Crystal; Space group; Method; Atomic volume [Å³ per atom]; experiment
CuInS₂ (copper indium disulfide); R3m; DFT (r2SCAN); 21.3; CuInS2 (I-42d): volume 21.04 Å³/atom (diffraction)
LaPdRhTi₂; I4mm; hybrid DFT (HSE06); 20.2; -